[r²SCAN+U] AcFeO2 [#166]: density = 6.62 g cm⁻³
[PBE] Mo5Si2P [#140]: atomic volume = 14 A^3/atom
[DD-r²SCANH with spin-orbit coupling] Cs3Ca2Cl7 [#139]: calculated VBM–CBM gap = 8.6 eV
[r²SCAN] potassium carbide (K2C2) [#62]: atomic volume = 24 A^3/atom [experiment: K2C2 (C2/m): volume = 32.07 Å³/atom (diffraction)]
[r²SCAN] LaThPS3 [#11]: density = 6.15 g cm⁻³, crystal binding energy relative to isolated atoms = 5.73 eV atom⁻¹
[r²SCAN] CsHP2O6 [#1]: calculated minimum direct energy gap = 6.05 eV
[PBE] SrCa5Sn3 [#156]: density = 3.18 g cm⁻³, formation energy with respect to competing phases = 53 meV atom⁻¹, crystal binding energy relative to isolated atoms = 2.91 eV atom⁻¹
[PBEsol] U3Ni3Bi4 [#220]: magnetization M = 0.6 Bohr magnetons per atom